First-principles data

HSE gives zinc-blende GeSi a lattice thermal conductivity along a at 300 K by the Boltzmann equation in HSE06 of 136.17 W/(m K), a lattice thermal conductivity along b at 300 K by the Boltzmann equation in HSE06 of 136.17 W/(m K), a lattice thermal conductivity along c at 300 K by the Boltzmann equation in HSE06 of 136.17 W/(m K), a free path beyond which half of the heat is carried at 300 K by the Boltzmann equation in HSE06 of 896.0 nm, a mean lattice thermal conductivity with one isotope of each element at 300 K by the Boltzmann equation in HSE06 of 204.05 W/(m K) and a share of the heat-carrying phonons' scattering that is by four-phonon collisions in HSE06 at 300 K of 11.1 %. HSE predicts that lanthanum borogermanate stillwellite (P3₁, No. 144) has a lattice thermal conductivity along a at 300 K by the Boltzmann equation in HSE06 of 2.59 W/(m K), a lattice thermal conductivity along b at 300 K by the Boltzmann equation in HSE06 of 2.59 W/(m K), a lattice thermal conductivity along c at 300 K by the Boltzmann equation in HSE06 of 4.90 W/(m K), a free path beyond which half of the heat is carried at 300 K by the Boltzmann equation in HSE06 of 24.8 nm, a mean lattice thermal conductivity with one isotope of each element at 300 K by the Boltzmann equation in HSE06 of 3.41 W/(m K) and a share of the heat-carrying phonons' scattering that is by four-phonon collisions at 300 K by the Boltzmann equation in HSE06 of 6.7 %. HSE gives monoclinic LiFeGe₂O₆ (C2/c, No. 15) (remark: without scattering by spins) a lattice thermal conductivity along a at 300 K by the Boltzmann equation in HSE06 of 4.45 W/(m K), a lattice thermal conductivity along b at 300 K by the Boltzmann equation in HSE06 of 4.26 W/(m K), a lattice thermal conductivity along c at 300 K by the Boltzmann equation in HSE06 of 7.20 W/(m K), a mean lattice thermal conductivity with one isotope of each element at 300 K by the Boltzmann equation in HSE06 of 5.55 W/(m K) and a lattice thermal conductivity in its best direction at 300 K by the Boltzmann equation in HSE06 of 7.95 W/(m K). HSE gives Li5NbO5 (C2/m) a lattice thermal conductivity along a at 300 K by the Boltzmann equation in HSE06 of 2.31 W/(m K), a lattice thermal conductivity along b at 300 K by the Boltzmann equation in HSE06 of 5.30 W/(m K), a lattice thermal conductivity along c at 300 K by the Boltzmann equation in HSE06 of 2.52 W/(m K), a free path beyond which half of the heat is carried at 300 K by the Boltzmann equation in HSE06 of 5.5 nm, a mean lattice thermal conductivity with one isotope of each element at 300 K by the Boltzmann equation in HSE06 of 3.40 W/(m K) and a share of the heat-carrying phonons' scattering that is by four-phonon collisions at 300 K by the Boltzmann equation in HSE06 of 19.2 %. HSE predicts that ZrTiF6 (Fm-3m) (remark: without scattering by spins) has a lattice thermal conductivity along a at 300 K by the Boltzmann equation in HSE06 of 3.83 W/(m K), a lattice thermal conductivity along b at 300 K by the Boltzmann equation in HSE06 of 3.53 W/(m K), a lattice thermal conductivity along c at 300 K by the Boltzmann equation in HSE06 of 3.62 W/(m K), a mean lattice thermal conductivity with one isotope of each element at 300 K by the Boltzmann equation in HSE06 of 3.68 W/(m K) and a lattice thermal conductivity in its best direction at 300 K by the Boltzmann equation in HSE06 of 3.88 W/(m K). HSE gives monoclinic magnesium pyroborate (P2₁/c, No. 14) a lattice thermal conductivity along a at 300 K by the Boltzmann equation in HSE06 of 7.61 W/(m K), a lattice thermal conductivity along b at 300 K by the Boltzmann equation in HSE06 of 8.91 W/(m K), a lattice thermal conductivity along c at 300 K by the Boltzmann equation in HSE06 of 5.93 W/(m K), a free path beyond which half of the heat is carried at 300 K by the Boltzmann equation in HSE06 of 26.0 nm, a mean lattice thermal conductivity with one isotope of each element at 300 K by the Boltzmann equation in HSE06 of 7.69 W/(m K) and a share of the heat-carrying phonons' scattering that is by four-phonon collisions at 300 K by the Boltzmann equation in HSE06 of 8.9 %. HSE predicts that monoclinic YNiF₅ (C2/c, No. 15) (remark: without scattering by spins) has a lattice thermal conductivity along a at 300 K by the Boltzmann equation in HSE06 of 6.75 W/(m K), a lattice thermal conductivity along b at 300 K by the Boltzmann equation in HSE06 of 3.72 W/(m K), a lattice thermal conductivity along c at 300 K by the Boltzmann equation in HSE06 of 4.32 W/(m K), a mean lattice thermal conductivity with one isotope of each element at 300 K by the Boltzmann equation in HSE06 of 5.07 W/(m K) and a lattice thermal conductivity in its best direction at 300 K by the Boltzmann equation in HSE06 of 7.15 W/(m K). HSE predicts that La2SnSe (I41/amd) (remark: without scattering by electrons; metallic, and in good metals electrons carry most of the heat; the lattice part leaves out scattering by electrons, so may be too high) has a lattice thermal conductivity along a at 300 K by the Boltzmann equation in HSE06 of 10.65 W/(m K), a lattice thermal conductivity along b at 300 K by the Boltzmann equation in HSE06 of 10.65 W/(m K), a lattice thermal conductivity along c at 300 K by the Boltzmann equation in HSE06 of 8.17 W/(m K), a mean lattice thermal conductivity with one isotope of each element at 300 K by the Boltzmann equation in HSE06 of 10.03 W/(m K) and a lattice thermal conductivity in its best direction at 300 K by the Boltzmann equation in HSE06 of 10.65 W/(m K). HSE gives monoclinic Sc₃AsTe₃ (P2₁/m, No. 11) (remark: without scattering by electrons) a lattice thermal conductivity along a at 300 K by the Boltzmann equation in HSE06 of 2.76 W/(m K), a lattice thermal conductivity along b at 300 K by the Boltzmann equation in HSE06 of 5.38 W/(m K), a lattice thermal conductivity along c at 300 K by the Boltzmann equation in HSE06 of 2.85 W/(m K), a mean lattice thermal conductivity with one isotope of each element at 300 K by the Boltzmann equation in HSE06 of 3.73 W/(m K) and a lattice thermal conductivity in its best direction at 300 K by the Boltzmann equation in HSE06 of 5.38 W/(m K). HSE predicts that orthorhombic Ba₂Sc₂O₅ (Pbam, No. 55) has a lattice thermal conductivity along a at 300 K by the Boltzmann equation in HSE06 of 4.27 W/(m K), a lattice thermal conductivity along b at 300 K by the Boltzmann equation in HSE06 of 3.44 W/(m K), a lattice thermal conductivity along c at 300 K by the Boltzmann equation in HSE06 of 3.54 W/(m K), a free path beyond which half of the heat is carried at 300 K by the Boltzmann equation in HSE06 of 21.1 nm, a mean lattice thermal conductivity with one isotope of each element at 300 K by the Boltzmann equation in HSE06 of 3.76 W/(m K) and a share of the heat-carrying phonons' scattering that is by four-phonon collisions at 300 K by the Boltzmann equation in HSE06 of 6.2 %. HSE gives ilmenite-type zinc metastannate (R3̄, No. 148) a lattice thermal conductivity along a at 300 K by the Boltzmann equation in HSE06 of 6.88 W/(m K), a lattice thermal conductivity along b at 300 K by the Boltzmann equation in HSE06 of 6.88 W/(m K), a lattice thermal conductivity along c at 300 K by the Boltzmann equation in HSE06 of 4.75 W/(m K), a free path beyond which half of the heat is carried at 300 K by the Boltzmann equation in HSE06 of 34.2 nm, a mean lattice thermal conductivity with one isotope of each element at 300 K by the Boltzmann equation in HSE06 of 6.24 W/(m K) and a share of the heat-carrying phonons' scattering that is by four-phonon collisions at 300 K by the Boltzmann equation in HSE06 of 15.9 %. HSE predicts that orthorhombic Gd₅Y₃O₁₂ (I2₁2₁2₁, No. 24) (remark: without scattering by spins) has a lattice thermal conductivity along a at 300 K by the Boltzmann equation in HSE06 of 9.40 W/(m K), a lattice thermal conductivity along b at 300 K by the Boltzmann equation in HSE06 of 9.40 W/(m K), a lattice thermal conductivity along c at 300 K by the Boltzmann equation in HSE06 of 9.02 W/(m K), a mean lattice thermal conductivity with one isotope of each element at 300 K by the Boltzmann equation in HSE06 of 9.32 W/(m K) and a lattice thermal conductivity in its best direction at 300 K by the Boltzmann equation in HSE06 of 9.40 W/(m K). HSE gives monoclinic Zn₂TeO₅ (C2/c, No. 15) a lattice thermal conductivity along a at 300 K by the Boltzmann equation in HSE06 of 3.19 W/(m K), a lattice thermal conductivity along b at 300 K by the Boltzmann equation in HSE06 of 2.43 W/(m K), a lattice thermal conductivity along c at 300 K by the Boltzmann equation in HSE06 of 4.14 W/(m K), a free path beyond which half of the heat is carried at 300 K by the Boltzmann equation in HSE06 of 11.4 nm, a mean lattice thermal conductivity with one isotope of each element at 300 K by the Boltzmann equation in HSE06 of 3.31 W/(m K) and a share of the heat-carrying phonons' scattering that is by four-phonon collisions at 300 K by the Boltzmann equation in HSE06 of 17.5 %. HSE gives cubic AgCo₄InSe₈ (F4̄3m, No. 216) a lattice thermal conductivity along a at 300 K by the Boltzmann equation in HSE06 of 8.43 W/(m K), a lattice thermal conductivity along b at 300 K by the Boltzmann equation in HSE06 of 8.43 W/(m K), a lattice thermal conductivity along c at 300 K by the Boltzmann equation in HSE06 of 8.43 W/(m K), a free path beyond which half of the heat is carried at 300 K by the Boltzmann equation in HSE06 of 145.5 nm, a mean lattice thermal conductivity with one isotope of each element at 300 K by the Boltzmann equation in HSE06 of 8.56 W/(m K) and a share of the heat-carrying phonons' scattering that is by four-phonon collisions at 300 K by the Boltzmann equation in HSE06 of 5.3 %. HSE predicts that BaWN3 (P21/c) has a lattice thermal conductivity along a at 300 K by the Boltzmann equation in HSE06 of 2.12 W/(m K), a lattice thermal conductivity along b at 300 K by the Boltzmann equation in HSE06 of 3.09 W/(m K), a lattice thermal conductivity along c at 300 K by the Boltzmann equation in HSE06 of 1.55 W/(m K), a free path beyond which half of the heat is carried at 300 K by the Boltzmann equation in HSE06 of 12.5 nm, a mean lattice thermal conductivity with one isotope of each element at 300 K by the Boltzmann equation in HSE06 of 2.49 W/(m K) and a share of the heat-carrying phonons' scattering that is by four-phonon collisions at 300 K by the Boltzmann equation in HSE06 of 10.0 %. HSE gives MgZn2S3 (Cmc21) a lattice thermal conductivity along a at 300 K by the Boltzmann equation in HSE06 of 14.41 W/(m K), a lattice thermal conductivity along b at 300 K by the Boltzmann equation in HSE06 of 15.29 W/(m K), a lattice thermal conductivity along c at 300 K by the Boltzmann equation in HSE06 of 16.59 W/(m K), a free path beyond which half of the heat is carried at 300 K by the Boltzmann equation in HSE06 of 287.5 nm, a mean lattice thermal conductivity with one isotope of each element at 300 K by the Boltzmann equation in HSE06 of 15.87 W/(m K) and a share of the heat-carrying phonons' scattering that is by four-phonon collisions at 300 K by the Boltzmann equation in HSE06 of 9.9 %. HSE gives monoclinic Mn₂O(BO₃) (P2₁/c, No. 14) (remark: without scattering by spins) a lattice thermal conductivity along a at 300 K by the Boltzmann equation in HSE06 of 3.86 W/(m K), a lattice thermal conductivity along b at 300 K by the Boltzmann equation in HSE06 of 3.44 W/(m K), a lattice thermal conductivity along c at 300 K by the Boltzmann equation in HSE06 of 4.08 W/(m K), a mean lattice thermal conductivity with one isotope of each element at 300 K by the Boltzmann equation in HSE06 of 3.83 W/(m K) and a lattice thermal conductivity in its best direction at 300 K by the Boltzmann equation in HSE06 of 4.08 W/(m K). HSE predicts that RbGeB3O7 (Pna21) has a lattice thermal conductivity along a at 300 K by the Boltzmann equation in HSE06 of 1.38 W/(m K), a lattice thermal conductivity along b at 300 K by the Boltzmann equation in HSE06 of 1.03 W/(m K), a lattice thermal conductivity along c at 300 K by the Boltzmann equation in HSE06 of 1.50 W/(m K), a free path beyond which half of the heat is carried at 300 K by the Boltzmann equation in HSE06 of 20.5 nm, a mean lattice thermal conductivity with one isotope of each element at 300 K by the Boltzmann equation in HSE06 of 1.33 W/(m K) and a share of the heat-carrying phonons' scattering that is by four-phonon collisions at 300 K by the Boltzmann equation in HSE06 of 19.4 %. HSE gives orthorhombic CsSbTeO₆ (Imma, No. 74) a lattice thermal conductivity along a at 300 K by the Boltzmann equation in HSE06 of 6.28 W/(m K), a lattice thermal conductivity along b at 300 K by the Boltzmann equation in HSE06 of 7.01 W/(m K), a lattice thermal conductivity along c at 300 K by the Boltzmann equation in HSE06 of 6.14 W/(m K), a free path beyond which half of the heat is carried at 300 K by the Boltzmann equation in HSE06 of 27.5 nm, a mean lattice thermal conductivity with one isotope of each element at 300 K by the Boltzmann equation in HSE06 of 6.51 W/(m K) and a share of the heat-carrying phonons' scattering that is by four-phonon collisions at 300 K by the Boltzmann equation in HSE06 of 17.0 %. HSE predicts that monoclinic IrSb₂ (P2₁/c, No. 14) has a lattice thermal conductivity along a at 300 K by the Boltzmann equation in HSE06 of 21.27 W/(m K), a lattice thermal conductivity along b at 300 K by the Boltzmann equation in HSE06 of 22.90 W/(m K), a lattice thermal conductivity along c at 300 K by the Boltzmann equation in HSE06 of 23.29 W/(m K), a free path beyond which half of the heat is carried at 300 K by the Boltzmann equation in HSE06 of 116.4 nm, a mean lattice thermal conductivity with one isotope of each element at 300 K by the Boltzmann equation in HSE06 of 22.21 W/(m K) and a share of the heat-carrying phonons' scattering that is by four-phonon collisions at 300 K by the Boltzmann equation in HSE06 of 3.2 %. HSE gives cubic Sc₄C₃ (I4̄3d, No. 220) a lattice thermal conductivity along a at 300 K by the Boltzmann equation in HSE06 of 11.79 W/(m K), a lattice thermal conductivity along b at 300 K by the Boltzmann equation in HSE06 of 11.79 W/(m K), a lattice thermal conductivity along c at 300 K by the Boltzmann equation in HSE06 of 11.79 W/(m K), a mean lattice thermal conductivity with one isotope of each element at 300 K by the Boltzmann equation in HSE06 of 12.48 W/(m K), a share of the heat-carrying phonons' scattering that is by four-phonon collisions at 300 K by the Boltzmann equation in HSE06 of 11.2 % and a lattice thermal conductivity in its best direction at 300 K by the Boltzmann equation in HSE06 of 11.79 W/(m K). HSE gives rhombohedral TmCu₃S₃ (R3̄, No. 148) a lattice thermal conductivity along a at 300 K by the Boltzmann equation in HSE06 of 1.36 W/(m K), a lattice thermal conductivity along b at 300 K by the Boltzmann equation in HSE06 of 1.36 W/(m K), a lattice thermal conductivity along c at 300 K by the Boltzmann equation in HSE06 of 1.31 W/(m K), a free path beyond which half of the heat is carried at 300 K by the Boltzmann equation in HSE06 of 20.5 nm, a mean lattice thermal conductivity with one isotope of each element at 300 K by the Boltzmann equation in HSE06 of 1.35 W/(m K) and a share of the heat-carrying phonons' scattering that is by four-phonon collisions at 300 K by the Boltzmann equation in HSE06 of 23.0 %. HSE predicts that monoclinic Rb₂CrO₃ (C2/c, No. 15) (remark: without scattering by spins) has a lattice thermal conductivity along a at 300 K by the Boltzmann equation in HSE06 of 0.83 W/(m K), a lattice thermal conductivity along b at 300 K by the Boltzmann equation in HSE06 of 0.68 W/(m K), a lattice thermal conductivity along c at 300 K by the Boltzmann equation in HSE06 of 1.88 W/(m K), a mean lattice thermal conductivity with one isotope of each element at 300 K by the Boltzmann equation in HSE06 of 1.13 W/(m K) and a lattice thermal conductivity in its best direction at 300 K by the Boltzmann equation in HSE06 of 1.88 W/(m K). Measurements on Cd0.5Zn0.5Te (alloy, F-43m) find a thermal conductivity of 2.473 W/(m K) (295 K, photopyroelectric diffusivity and effusivity). HSE gives tetragonal CdZnTe₂ (I4̄2d, No. 122) a lattice thermal conductivity along a at 300 K by the Boltzmann equation in HSE06 of 6.07 W/(m K), a lattice thermal conductivity along b at 300 K by the Boltzmann equation in HSE06 of 6.07 W/(m K), a lattice thermal conductivity along c at 300 K by the Boltzmann equation in HSE06 of 5.73 W/(m K), a free path beyond which half of the heat is carried at 300 K by the Boltzmann equation in HSE06 of 154.9 nm, a mean lattice thermal conductivity with one isotope of each element at 300 K by the Boltzmann equation in HSE06 of 6.07 W/(m K) and a share of the heat-carrying phonons' scattering that is by four-phonon collisions at 300 K by the Boltzmann equation in HSE06 of 17.0 %.